According to DFT-PBEsol, IrMoTi2 (Fm-3m, No. 225) has a ρ of 10.84 g/cm³, a ⟨d$_{NN}$⟩ of 2.673 angstrom, a unit-cell parameter a of 6.174 angstrom and an average nearest-neighbor distance at the 8-coordinate Ir site of 2.673 angstrom.

At the PET-OMat-S (machine-learned potential) level, stannite copper cadmium tin selenide (I$\bar{4}$2m) shows a V/N of 25.3 Å^3/atom. Measurements on it find a volume of 24.26 Å³/atom (diffraction).